Simulation summary

formula, space group, system, theory, remark, result, experiment
MgNi2Al, P63/mmc, -, DFT-HSE06, -, bulk modulus 101 GPa, -
PbZnSeTe, P2/m, -, DFT-HSE06, -, computed band-gap energy 0.0 eV, -
C12H8AgN5O3, "C2, No. 5", at 1.5 GPa, HSE06+D3, -, cell length a 26.69 angstrom; unit-cell parameter b 6.290 angstrom; lattice constant c 3.555 angstrom; mass density 2.114 g cm⁻³; ⟨d_NN⟩ 1.191 angstrom; shortest Ag–neighbor distance in the first coordination shell 2.212 angstrom, -
WMnFeGa, "P-42m, No. 111", -, DFT-PBEsol, -, computed band-gap energy 0.0 eV, -
CuV2O6, P-1, +2% uniaxial strain along [001], DFT-HSE06, -, longest O–neighbour distance in the first coordination sphere 1.991 angstrom, -
AlB2-type CrB2, "P6/mmm, No. 191", "+2% biaxial strain in the (0001) plane, other dimensions held", DFT-HSE06, -, net magnetic moment μ 0.8 Bohr magnetons per atom, -
BaCoSe2O8, "R-3, No. 148", spins up-up-down, DFT-r2SCAN, -, net magnetic moment μ 0.1 Bohr magnetons per atom, -
Y2WMoSi2C, "Cm, No. 8", -1% uniaxial strain along [001], SOGGA11, -, computed band-gap energy 0.0 eV, -
Ta2B, "I4/mcm, No. 140", +1.5% biaxial strain in the (001) plane, DFT (LDA), -, DOS within ~0.2 eV of E_F 0.486 states/eV per atom; ΔE vs. the undeformed cell 9.890 meV/atom; direction-averaged in-plane stress σ_ip (positive for tension) 7.620 GPa, -
Ca2Au5Al2, P4/mmm, -0.5% biaxial strain in the (100) plane, SevenNet-l3i5 (machine-learned potential), -, ΔE vs. the undeformed cell 0.180 meV/atom; direction-averaged in-plane stress σ_ip (positive for tension) -0.288 GPa, -
Ga3NAs2, "P3m1, No. 156", -, OFR2, -, formation energy -0.2 eV per atom, -
MgCr2O4, "Fd-3m, No. 227", -, PET-OMat-S (machine-learned potential), not the ground state, cell volume per atom 11 A^3/atom, "volume 10.32 Å³/atom (293 K, diffraction)"
YbScRh2Te2, "P-4m2, No. 115", +1% biaxial strain in the (001) plane, DFT-r2SCAN, -, direction-averaged in-plane stress σ_ip (positive for tension) 1.790 GPa, -
CrCo3Sb4, "P-3m1, No. 164", spins parallel, DFT-HSE06, -, DOS within ~0.4 eV of E_F 0.333 states/eV per atom; spin polarization near the Fermi level -4.47 %; largest on-site spin moment 3.333 Bohr magnetons, -
CsZnP, "P-6m2, No. 187", -, DFT-PBEsol, doubtful, total (electronic + ionic) dielectric constant 13, -
VNi, I41/amd, -, r2SCAN+rVV10, -, computed band-gap energy 0.0 eV, -
BaPt2As, "I-42d, No. 122", -, OFR2, -, DOS within ~0.2 eV of E_F 0.296 states/eV per atom, -
Sr3Bi2, "R-3c, No. 167", -, DFT-PBEsol, -, harmonic mean of the directional hole effective masses 0.220 m_0, -
n-butane (C4H10), -, -3.6% biaxial strain in the (001) plane, MGGAC, doubtful, harmonic mean of the directional hole effective masses 2.756 m_0, -
SiGeO4, Cmmm, -, DFT-r2SCAN, doubtful: two programs disagree under PBEsol, bulk modulus 282 GPa, -
C12H16NiO2Te8, P-1, -, rVV10, -, cell volume per atom 15 A^3/atom, -
TaGe2, P4/nmm, -, DFT-r2SCAN, -, cell volume per atom 17 A^3/atom, TaGe2 (P6222): volume 15.79 Å³/atom (diffraction)
Ba3ZrTi2O9, Amm2, -1% biaxial strain in the (001) plane, DFT-PBEsol, -, longest Ti–neighbour distance in the first coordination sphere 2.043 angstrom; strain perpendicular to the (001) plane 0.715 %, -
MgAg2MnO4, "P2/m, No. 10", -1.5% biaxial strain in the (001) plane, DFT-PBEsol, -, net magnetic moment μ 0.4 Bohr magnetons per atom, -